We ran GFN1-xTB (tight binding) on hexagonal diamond Si (-3% (10-10) biaxial strain) and found that its cell volume per atom is 21.2 Å3/atom. In experiments on unstrained Si (Fd-3m), the volume is 20.02 Å³/atom (298 K, diffraction). When Al3 Nb1 Zn2 [P4/mmm] is calculated with GGA-PBEsol, the cell volume per atom is 15.7 Å3/atom.